Task: estimate the rVV10 result for CaC2-type barium dicarbide.
Answer: ΔEf -0.04 eV/atom
In the lab, it shows a formation enthalpy of -17.7 kcal/mol (298 K).

Task: estimate the TASK result for 2H-tungsten(IV) selenide (on the r2SCAN+rVV10 structure).
Answer: calculated band gap Eg 1.41 eV
When it is measured, the band gap is 1.2 eV (2H).

Q: What does HSE06+D3, on the crystal relaxed again in that give for CuAs2O4 in P42/mbc (remark: relaxed again to a volume 8% smaller than its ground state's)?
A: The G_iso is 18.2 GPa, the Young's modulus of a randomly oriented polycrystal is 47.7 GPa, the orientation-averaged Poisson's ratio is 0.308, the c11 is 42.0 GPa, the c12 is 35.9 GPa and the c13 is 20.4 GPa.

Q: What does HSE06 give for InP2Se6Tl in P-1, no. 2 (remark: it relaxed far from the starting structure)?
A: The unit-cell edge length a is 6.535 Å, the lattice constant b is 8.241 Å, the lattice parameter c is 12.310 Å, the interaxial angle alpha is 104.00 deg, the interaxial angle β is 93.72 deg and the interaxial angle gamma is 107.99 deg.

Task: estimate the LAK result for CaC2-type cerium dicarbide.
Answer: spin contribution to the Ce magnetic moment 0.92 μB
In the lab, it shows an ordered moment of 1.74 μB (for Ce, 5 K, neutron powder diffraction).

Task: estimate the rev-vdW-DF2 result for gadolinium manganite (GdMnO3) in Pnma, no. 62.
Answer: unit-cell edge length a 5.656 Å, lattice constant b 7.593 Å and lattice parameter c 5.314 Å
Experimentally, it has a = 5.318, b = 5.866, c = 7.431 Å (orthorhombic distorted perovskite (Pbnm), single crystal, Pbnm setting, on the paper's own axes).

Q: What does HSE06 give for bismuth iron molybdate (Bi3FeMo2O12) in C2/c, no. 15 (on the HSE06+D3 structure) (remark: of the electrons alone, at long wavelengths)?
A: The real part of the refractive index is 2.26 and the optical anisotropy Δn is 0.0980.

Q: What does r2SCAN+D3 give for skutterudite cobalt triarsenide?
A: The cell volume per atom is 17.0 Å³/atom.
In experiments on CoAs3 (Im-3), the volume is 17.20 Å³/atom (diffraction).

Q: What does vdW-DF-cx give for Y-124 (Y-124)?
A: The c33 is 193 GPa, the c44 is 16.4 GPa and the c66 is 56.2 GPa.

Q: What does rVV10 give for dineodymium tritelluride (Nd2Te3) in Pnma, no. 62?
A: The cell volume per atom is 33.8 Å³/atom.
In the lab, Nd2Te3 (Pnma) shows a volume of 31.72 Å³/atom (153 K, diffraction).

Q: What does BEEF-vdW give for cubic dimagnesium germanide?
A: The bulk elastic modulus is 50 GPa.
Experimentally, it has a bulk modulus of 54.6 GPa (Voigt average from measured stiffnesses).

Task: estimate the BLYP result for ThSi2-type barium digermanide.
Answer: cell volume per atom 31.1 Å³/atom
In the lab, it shows a volume of 27.93 Å³/atom (diffraction).

Q: What does r2SCANh give for alpha-tin(II) oxide?
A: The cell volume per atom is 17.8 Å³/atom.
In the lab, it shows a volume of 18.13 Å³/atom (296 K, diffraction).

Q: What does MS2 give for chalcopyrite copper aluminum selenide in I-42d, no. 122?
A: The cell volume per atom is 21.4 Å³/atom.
Experiment gives it a volume of 21.54 Å³/atom (diffraction).

Task: estimate the vdW-DF2 result for rhombohedral chromic bromide.
Answer: calculated band gap Eg 1.39 eV
Experiment gives it an optical gap of 1.48 eV (1.6 K, photoluminescence).

Q: What does r2SCAN give for half-Heusler BiGdPd?
A: The cell volume per atom is 25.4 Å³/atom.